We ran r2SCAN+D3(BJ) on the point defect Hf_Ba (4-fold site) in palmierite-type Ba₃Nb₂O₈ in R3̄m (1 in 6) and found that its net spin magnetisation per cell is 2 Bohr magnetons and its largest atomic spin magnetic moment is 0.737 Bohr magnetons.
We ran MS2 on Pb₇Se₄Te₃ in Cm and found that its calculated largest E_g near the Fermi energy is 0.568 eV and its calculated gap between the highest occupied and lowest unoccupied levels is 0.568 eV.
We ran DFT-PBEsol on the neutral point defect Nᵢ in Co₂AlGe₂ in P3̄m1 (30-atom cell) and found that its maximum host-atom displacement is 0.450 Å.
We ran r2SCAN+D3(BJ)+SOC on the neutral point defect V_Ti in YTi₂Rh₂ in I4/mmm (25-atom cell) and found that its mean density of states in a window of roughly ±0.4 eV centred on E_F is 0.885 states/eV per atom.
When Mg6Zn3HgS2Te8 in Cm is calculated with hybrid DFT (HSE06), the calculated band gap is 1.38 eV.
When the (101) surface plane of La₅Cu₄Zn in P4/mmm (7.1 Å film) is calculated with PET-OMat-S (machine-learned potential), the surface energy σ is 0.84 J/m2.
When Bi₂AlGaO₆ in Pcc2 is calculated with SevenNet-0 (machine-learned potential), the aggregate shear-wave velocity V_S is 2.300 km/s and the Debye temperature Θ_D from the average sound velocity is 315.8 K.
We ran r2SCAN+SOC on the (110) surface plane of In₂GeSTe₂ in I4mm (8.9 Å film) (remark: doubtful: the cell's symmetry or starting geometry may have kept it from a lower structure) and found that its WF is 4.34 eV.
When H substituting for O in BaMnCO3F2 in P63/m (1 in 18) is calculated with r2SCAN+rVV10, the substitution energy E_sub is 5.30 eV.
We ran r2SCAN+SOC on the (010) surface plane of In₃Al₂P₅ in C2/m (5.6 Å film) (remark: doubtful: it includes the strain energy of another functional's geometry) and found that its surface energy σ is 0.67 J/m2.
We ran r2SCAN+D4 on the neutral point defect V_S (site 8 of 8) in Mg₂HgZn₅S₈ in P3m1 (64-atom cell, from the pure elements) and found that its E_form is 4.39 eV.
We ran HSEsol on the (100) surface of BaZnOS in Pca21 (9.4 Å film) (remark: doubtful: differences from other cells or methods may come from unequal k-meshes, smearings or other settings) and found that its calculated band gap is 3.19 eV. In experiments on bulk BaZnOS (Cmcm), the band gap is 3.9 eV (powder, diffuse reflectance).
We ran r2SCAN+D3(BJ)-ATM on the point defect Cl_O (site 1 of 2) in paramelaconite (Cu₄O₃) (1 in 12) and found that its substitution energy E_sub is 2.60 eV.
When the neutral point defect V_Li in Li₂TeCl₆ in P3̄1m (27-atom cell) is calculated with HSE06+D3(BJ), the calculated largest E_g near the Fermi energy is 3.382 eV and the calculated gap between the highest occupied and lowest unoccupied levels is 0.000 eV.
We ran ωB97X on LaHS₂ in P2₁/m and found that its calculated largest E_g near the Fermi energy is 8.215 eV and its calculated gap between the highest occupied and lowest unoccupied levels is 8.215 eV.
When the neutral point defect Pbᵢ in PbCo₂F₆ in P3̄1m (27-atom cell) is calculated with AM05, the calculated largest E_g near the Fermi energy is 0.303 eV and the calculated gap between the highest occupied and lowest unoccupied levels is 0.000 eV.
When TaFe4Cd in F-43m is calculated with hybrid DFT (HSE06), the mean density of states in a window of roughly ±0.4 eV centred on E_F is 0.542 states/eV per atom, the spin polarization near the Fermi level is -39.87 % and the largest atomic spin magnetic moment is 2.783 Bohr magnetons.
We ran TASK on the (010) surface plane of GeSiO₄ in Cmmm (15.3 Å film) and found that its electron affinity χ is 3.97 eV.
When LaY₃Hf₃ZrO₁₄ in R3̄m is calculated with DFT-PBEsol, the average volume per atom is 13.1 Å³ per atom.
When Te substituting for Sb (next to 1 In and 5 Sn) in InSn2Sb3 in I4/mmm (1 in 15) is calculated with DFT-PBEsol, the substitution energy E_sub is -0.49 eV.
We ran DFT-PBEsol on NbIr₃AlSi in I4/mmm and found that its mean density of states in a window of roughly ±0.4 eV centred on E_F is 0.320 states/eV per atom and its excess enthalpy over a mechanical mixture of P4/mmm NbIr₃Al₂ and P4/mmm NbIr₃Si₂ is -29.95 meV per atom.
When the (100) surface plane of CaPd₂Zn₂ in I4/mmm (8.2 Å film) is calculated with DFT (r2SCAN), the surface energy σ is 1.11 J/m2.
We ran DFT (LDA) on the neutral point defect V_Zn in Zn₄SSe₃ in P4̄3m (32-atom cell, from the pure elements) (remark: doubtful: it includes the strain energy of another functional's geometry) and found that its E_form is 3.40 eV.
We ran AM05 on Chevrel-phase SrMo₆S₈ and found that its mean density of states in a window of roughly ±0.4 eV centred on E_F is 0.528 states/eV per atom.
When Ca substituting for Y (12-fold site) in Y2Pt5Si2 in P4/mmm (1 in 8) is calculated with DFT-PBEsol, the mean density of states in a window of roughly ±0.4 eV centred on E_F is 0.384 states/eV per atom.
We ran r2SCAN+SOC on the (001) surface of SnGe3 in Cmcm (6.3 Å film, hydrogen-capped) and found that its calculated minimum direct energy gap is 1.670 eV.
We ran hybrid DFT (HSE06) on the point defect Ru_Sn in NaCl-type SnSe (1 in 16) (remark: doubtful: it includes the strain energy of another functional's geometry) and found that its substitution energy E_sub is 1.53 eV.
We ran rVV10 on ScBi2SbTe6 in Pm and found that its orientationally averaged effective hole mass (harmonic average) is 0.172 m_e, its arithmetic mean of the Voigt and Reuss shear moduli is 18.08 GPa, its E_VRH is 45.57 GPa and its polycrystalline Poisson's ratio ν (Hill average) is 0.260.
When MgTe in R3̄m is calculated with HSE06+D3, the unit-cell parameter a is 4.614 Å, the cell length c is 21.43 Å, the density is 3.830 g cm⁻³, the mean nearest-neighbour (NN) spacing is 2.777 Å and the average interlayer distance d is 7.142 Å. As measured, MgTe (wurtzite, P63mc) has a density of 3.85 g/cm³.
We ran DFT-PBEsol on the point defect N_O (3-fold site) in Mg₃ZnSi₂O₈ in R3̄m (1 in 16) and found that its net spin magnetisation per cell is 1 Bohr magnetons and its largest atomic spin magnetic moment is 0.493 Bohr magnetons.
We ran DFT-PBEsol on a slab cut parallel to the (110) plane of IrPtGe₄ (about 8 Å thick, with Co for the outermost Ir) and found that its WF is 4.79 eV.
When the (010) surface of Sc3Ru2Co in Cmmm (13.3 Å film) is calculated with hybrid DFT (HSE06) (remark: doubtful: it includes the strain energy of another functional's geometry), the surface energy σ is 2.15 J/m2.